Computed values

* trigonal AlPN₂ (space group No. 156), on the lattice of AlBN2: LDA computed band-gap energy 0.00 eV
* rhombohedral InGaZnO₄ (indium gallium zinc oxide) (space group No. 160), +1.6% biaxial strain in the (0001) plane: HSEsol computed band-gap energy 2.66 eV; vs expt.: unstrained InGaZnO4 (R-3m): band gap 3.27 eV (powder, optical gap)
* Sn2Pt2S4Te3Se, sheet: HSEsol (remark: doubtful: the gap is so narrow that the bands may be crossed or inverted) computed band-gap energy 0.07 eV
* antifluorite dilithium telluride (space group No. 225), at 2 GPa: GW (G0W0 from PBE) computed band-gap energy 3.69 eV
* Zr2HfTiO8 (space group P1), +1% biaxial strain in the (100) plane: GW (G0W0 from PBEsol) computed band-gap energy 4.72 eV
* monoclinic InAl₂GaPAs₃ (space group No. 6), +1% biaxial strain in the (001) plane: HSE06@PBE computed band-gap energy 1.77 eV
* AlN (aluminium nitride), on the lattice of GaN: SCAN computed band-gap energy 4.18 eV; vs expt.: unstrained AlN (wurtzite, P63mc): band gap 6.1 eV (0 K)
* orthorhombic Pt₃Zn₅ (space group No. 25), -0.75% biaxial strain in the (001) plane: optB88-vdW computed band-gap energy 0.00 eV
* barium monoferrite (BaFe₂S₄) (space group No. 87), +2.4% biaxial strain in the (001) plane: r²SCAN computed band-gap energy 1.23 eV
* trigonal MgZn₂O₃ (space group No. 156), P3m1 order with 17% unlike pairs: HSE06@PBE computed band-gap energy 3.00 eV; vs expt.: MgZn2O3 (alloy, P63mc): band gap 3.99 eV (film, optical transmission)
* Pd3Au3Ge2 (space group R-3m), at 4 GPa: LDA computed band-gap energy 0.00 eV
* ZrTiSnS₆, two-dimensional crystal, on the lattice of ZrTiSnSe6: LDA computed band-gap energy 0.86 eV
* wurtzite ZnO (space group P63mc): SCAN computed band-gap energy 1.11 eV; vs expt.: band gap 3.3 eV (adamantine, 300 K)
* trigonal WSiC₂ (space group No. 156), +0.5% biaxial strain in the (0001) plane: LDA computed band-gap energy 0.00 eV
* trigonal Ag₂LiCl₂Br (space group No. 156), +1.5% biaxial strain in the (0001) plane: GGA-PBEsol computed band-gap energy 1.62 eV
* monoclinic CsSrGa₄H₄ (space group No. 10): GGA-PBEsol computed band-gap energy 0.00 eV
* B1 hafnium monocarbide, +1% biaxial strain in the (110) plane: GGA-PBE computed band-gap energy 0.00 eV
* trigonal Ti₃Ir₃Ge₂Si (space group No. 143), on the lattice of Ti3Co3Ge2Si: optB88-vdW computed band-gap energy 0.00 eV
* tetragonal KMgAs (space group No. 129): GW (G0W0 from PBE) computed band-gap energy 1.85 eV
* CaNiSi2O6 (space group C2/c): GGA-PBE computed band-gap energy 1.62 eV
* LaGe2 (space group P6/mmm): GGA-PBE computed band-gap energy 0.00 eV; vs expt.: LaGe2 (ThSi2 type (tI12), I41/amd): band gap 0 eV (a metal, no gap)
* hexagonal Fe₂PI (space group No. 187): HSEsol computed band-gap energy 0.00 eV
* trigonal Pt₄CoAl₃ (space group No. 156): GGA-PBEsol computed band-gap energy 0.00 eV
* trigonal SnSi₅C₆ (space group No. 156): HSEsol computed band-gap energy 1.49 eV
* trigonal K₃NaCr₂O₈ (space group No. 164), -3% uniaxial strain along [0001], other dimensions held: HSE06 computed band-gap energy 4.26 eV
* monoclinic In₄GeO₈ (space group No. 12): HSE06@PBE computed band-gap energy 2.61 eV
* monoclinic NbMo₂CrN₄ (space group No. 10): SCAN computed band-gap energy 0.00 eV
* tetragonal CuAuRe₂O₈ (space group No. 82): HSE06 computed band-gap energy 1.86 eV
* monoclinic CaMgH₄ (space group No. 11), -0.75% biaxial strain in the (010) plane: HSE06@PBE computed band-gap energy 3.36 eV
* La3Sc (space group Imm2): SCAN computed band-gap energy 0.00 eV
* monoclinic ordered Ge₀.₄Si₀.₆ (space group No. 12): HSE06@PBE computed band-gap energy 1.04 eV
* hexagonal AlB₂As₃ (space group No. 187): HSE06 computed band-gap energy 0.00 eV